Computed values

| formula | space group | case | experiment | method | result |
|---|---|---|---|---|---|
| PbZrO3 | P4mm, #99 | - | PbZrO3 (Pbam): volume 14.27 Å³/atom (100 K, diffraction) | MACE-MPA-0 (machine-learned potential) | volume per atom 15.2 Å^3/atom |
| ZrPtS2Se2 | P-3m1, #164 | - | - | PBE+D3(BJ) | volume per atom 20.6 Å^3/atom |
| InAlBN3 | P3m1 | - | - | PET-OMat-S (machine-learned potential) | lowest ω_opt(Γ) (< 0 if imaginary) -50.19 cm-1 |
| CsRbTeI6 | F-43m, #216 | uniaxial strain ε = +4.5% along [001] | - | PET-OMat-S (machine-learned potential) | E_strained − E_unstrained 2.651 meV atom⁻¹; uniaxial stress (+ tensile, − compressive) 0.351 GPa |